trigonal SnGe2Se2Te (space group P3m1), -0.75% uniaxial strain parallel to [11-20] by PBE => calculated smallest direct gap 0.413 eV
trigonal RbAgBr2 (space group P-3m1) by PBE+D3(BJ) => calculated smallest direct gap 2.170 eV
rock-salt GaAs (space group Fm-3m) by PBE => bulk modulus 73 GPa [observed: GaAs (zincblende, F-43m): bulk modulus = 77 GPa]
trigonal TiS2 (titanium disulfide) (space group P-3m1) by r²SCAN+rVV10 => volume 19.2 Å³ per atom [observed: volume = 19.14 Å³/atom (diffraction)]
CrTi3ZrN5 (space group I4mm), -1.6% biaxial strain in the (001) plane by PBEsol => lattice constant a 2.984 Å, lattice constant c 21.39 Å, density 6.222 g/cm³, mean distance to the nearest neighbour 2.059 Å, shortest distance from Ti to its first shell of neighbours 2.002 Å, longest distance from Ti to its first shell of neighbours 2.277 Å
orthorhombic CoAg2Cu (space group Pmm2), under 9 GPa pressure by PBEsol => volume 13.2 Å³ per atom
rhombohedral GdInN2 (space group R-3m) by PBE => net magnetic moment 1.75 μB per atom
orthorhombic PbSnSTe (space group Pmmn) by PET-OMat-S (machine-learned potential) (remark: without LO-TO splitting) => highest zone-center phonon frequency 163 cm⁻¹
CsCu4Se3 (space group P4/mmm) by LDA => calculated band gap 0.00 eV
cubic ScAlO3 (scandium aluminate) (space group Pm-3m) by PBE => calculated smallest direct gap 2.298 eV
hexagonal NbP (niobium phosphide) (space group P63/mmc), initial structure: NiAs type by MACE-MPA-0 (machine-learned potential) => formation energy -0.95 eV per atom
orthorhombic InGaZnO4 (IGZO) (space group Imma) by PBE => calculated smallest direct gap 1.708 eV [observed: InGaZnO4 (R-3m): band gap = 3.5 eV (single crystal)]
trigonal WReSTe3 (space group P3m1) by r²SCAN+rVV10 => formation energy -0.06 eV per atom
trigonal Hg8WSSe6 (space group P3m1) by rVV10 => density of states within about 0.4 eV of the Fermi level 0.448 states/eV per atom
tetragonal VZr2CN2 (space group I4mm) by PBE (remark: doubtful) => density 6.599 g/cm³, mean distance to the nearest neighbour 2.151 Å, lattice constant a 3.198 Å, lattice constant c 13.45 Å, mean distance from the V site to its 6 nearest neighbours 2.228 Å
cubic double perovskite barium iron molybdate by PBE => lattice constant a 8.145 Å, density 6.421 g/cm³, mean distance to the nearest neighbour 2.160 Å [observed: a = 8.06 Å (double perovskite)]
rhombohedral ScAl3O6 (space group R3) by PBEsol => volume 9.2 Å³ per atom
monoclinic In4GaAlN6 (space group Cm) by GFN1-xTB (tight binding) (remark: without LO-TO splitting) => highest zone-center phonon frequency 467 cm⁻¹
monoclinic ordered Sn0.75Ge0.25O (space group Cm) by rev-vdW-DF2 => volume 17.2 Å³ per atom
tetragonal RbSrBr2I (space group P4/mmm) by PET-OMAD-S (machine-learned potential) => volume 43.8 Å³ per atom
4H-germanium (space group P63/mmc), (0001) plane strained biaxially by +2.25% by Tersoff (force field) => energy relative to the unstrained cell 12.60 meV/atom, mean in-plane stress, positive in tension 3.807 GPa
tetragonal TiO2 (titanium dioxide) (space group P42/nmc), lattice fixed to that of HfO2 by PBEsol (remark: without LO-TO splitting) => highest zone-center phonon frequency 577 cm⁻¹ [observed: unstrained TiO2 (rutile, P42/mnm): highest zone-centre phonon = 826 cm⁻¹ (Raman)]
hexagonal BiGaO3 (space group P63/mmc) by SevenNet-l3i5 (machine-learned potential) => formation energy -1.45 eV per atom
antarcticite (CaH12O6Cl2) by PBEsol => hole mass (harmonic mean over directions) 1.746 m_e
NiHfO3 (space group R3c), on the lattice of NiTiO3 by PBEsol => net magnetic moment 0.00 μB per atom
hexagonal InAlS3 (space group P63/mmc), -1% uniaxial strain parallel to [11-20] by HSE06@PBE => calculated smallest direct gap 2.232 eV
trigonal Sb2GaP2As (space group P3m1) by MACE-MPA-0 (machine-learned potential) => volume 29.9 Å³ per atom
trigonal MgCoO2 (space group P3m1) by MACE-MPA-0 (machine-learned potential) (remark: not the ground state) => lowest optical phonon at the zone centre (negative if imaginary) 83.80 cm⁻¹
ScN (space group Fm-3m), on the lattice of InN by MACE-MPA-0 (machine-learned potential) (remark: without LO-TO splitting) => highest zone-center phonon frequency 180 cm⁻¹ [observed: ScN (Fm-3m): highest zone-centre phonon = 340.7 cm⁻¹ (film, spectroscopic ellipsometry)]
trigonal GaAlNP (space group P3m1) by PBEsol => formation energy -0.41 eV per atom
orthorhombic MnFe3Ni3Co (space group Pmm2), under 6 GPa pressure by MACE-MPA-0 (machine-learned potential) => volume 11.2 Å³ per atom
rutile-type silica by SevenNet-l3i5 (machine-learned potential) => volume 8.0 Å³ per atom [observed: volume = 7.75 Å³/atom (diffraction)]